Crystal	Space group	Case	experimental value	Method	Calculated band gap [eV]
TiGeSi	F222, No. 22	-1.5% uniaxial strain parallel to [100]	-	PBE	0.00
KLaTi₂O₆	Amm2, No. 38	+2% uniaxial strain parallel to [001]	-	PBEsol+U	2.56
InAlAsSb	R3m, No. 160	-3.6% isotropic strain within the (0001) plane	-	PBE0	1.22
NbTa₃O₈	C2/m, No. 12	constrained to the NbV₃O₈ lattice	-	PBEsol	0.00
In₂SiGeO₇	Cm, No. 8	+1.6% uniaxial strain parallel to [001]	-	GLLB-SC	4.84
AlBN₂	Cm, No. 8	-	-	rev-vdW-DF2	2.60
WMo₂ReS₈	P6̄m2, No. 187	+3% uniaxial strain parallel to [112̄0]	-	rVV10	0.00
BP (boron monophosphide)	-	freestanding sheet	-	HSE06@PBE	1.37
BiAlO₃	I4/mcm, No. 140	-	-	PBE	1.55
SnGe₃Si₁₂	R3m, No. 160	-	-	HSEsol	0.40
Al2B4N5P	P3m1	at 1.5 GPa	-	LDA	0.51
Hf₂ZrS₆	C2/m, No. 12	+0.5% isotropic strain within the (001) plane	-	HSE06@PBE	1.71
fluorite TiO2	Fm-3m	-	TiO2 (phase not stated): band gap 3.2 eV (bulk)	GW (G0W0@LDA)	2.33
fluorite hafnium(IV) oxide	-	-	HfO2 (phase not stated): band gap 5.8 eV (approximate value)	WC	3.61
TiNb₂Mo₃Co₇	R3m, No. 160	-	-	r²SCAN	0.00
alpha-scandium	-	ε_biax = +2.25% in the (101̄0) plane, all other strains zero	unstrained Sc (P63/mmc): band gap 0 eV (a metal, no gap)	TPSS	0.00
hexagonal cadmium(II) telluride	-	-0.5% isotropic strain within the (0001) plane	CdTe (wurtzite, P63mc): band gap 1.53 eV (nanostructure, micro-photoluminescence)	PBE0@PBE	2.20
wurtzite magnesium monosulfide	P6₃mc, No. 186	+0.8% isotropic strain within the (0001) plane	-	PBE	3.29
orthorhombic platinum monosilicide	-	ε_biax = +3% in the (001) plane, all other strains zero	unstrained PtSi (B31, Pnma): band gap 0 eV (a metal, no gap)	PBE	0.00
BaFBr	P4/nmm, No. 129	constrained to the SrFBr lattice	-	HSE06@PBE	5.47
elpasolite Cs2LiYCl6	Fm-3m	at 1.5 GPa	Cs2LiYCl6 (Fm-3m) at ambient pressure: band gap 7.5 eV (estimate from optical spectroscopy)	HSE03	6.07
HfZr₂TiO₈	P2, No. 3	+0.75% shear, axes [010] and [001]	-	PBEsol	2.98
LiTaO3	R-3c	+2% uniaxial strain along [0001]	unstrained LiTaO3 (R3c): band gap 4.6 eV	PBEsol	3.22
InGaO3	R-3	+2.4% biaxial strain in the (0001) plane	unstrained InGaO3 (β-Ga2O3 type, C2/m): band gap 3.3 eV (approximate)	revPBE+D3(BJ)	1.54